First-principles data

- SnPbSTe (Cm), (010) surface plane, 4.4 Å slab: WC ionisation energy 4.75 eV
- CdMgSTe (P3m1), (11-20) surface plane, 6.5 Å slab: PBE+D3 ionisation energy 5.63 eV
- CuPt-type InAlP2, (11-20) surface plane, 10.0 Å slab: HSE03 ionisation energy 5.77 eV
- HfZrO4 (Pmmn), (010) surface, 5.3 Å film: PBE ionisation energy 4.34 eV
- SiGe2N4 (P21/m), (010) surface, 7.6 Å film: HSE06@PBE ionisation energy 6.72 eV
- LiBiCl4 (C2/m), sheet, number of layers: 1: r²SCAN+rVV10 ionisation energy 7.76 eV
- alpha-germanium selenide (Pnma), sheet, number of layers: 1: PW91 ionisation energy 4.54 eV [expt.: GeSe (orthorhombic (GeS-type, Pnma)): ionisation energy = 5.47 eV (photoemission)]
- Sb2SeTe2 (R3m), sheet, thickness of 2 layers: LAK (remark: doubtful) ionisation energy 4.27 eV
- MoWSe4, sheet: LDA ionisation energy 5.47 eV
- ZrSiC2 (P3m1), (11-20) surface plane, 8.2 Å slab: HSE06@PBE (remark: doubtful: the cells may differ in a second way, such as a distortion that only some of them made, so their differences needn't come from the stated change) ionisation energy 3.85 eV
- rhombohedral bismuth(III) selenide, sheet, thickness of 2 layers: PBE ionisation energy 5.57 eV
- hafnia (Pbca), (001) surface plane, 15.3 Å slab: PBE ionisation energy 7.25 eV
- Ca4ZnO5 (I4/m), (110) surface plane, 10.6 Å slab: RPBE ionisation energy 3.01 eV
- polar orthorhombic zirconium dioxide, (100) surface plane, 5.3 Å slab: PBEsol ionisation energy 7.32 eV
- barium chloride, (110) film, roughly 10 angstroms thick: PBE ionisation energy 6.25 eV
- monoclinic lithium metaborate, (010) surface plane, 10.9 Å slab: r2SCAN ionisation energy 6.73 eV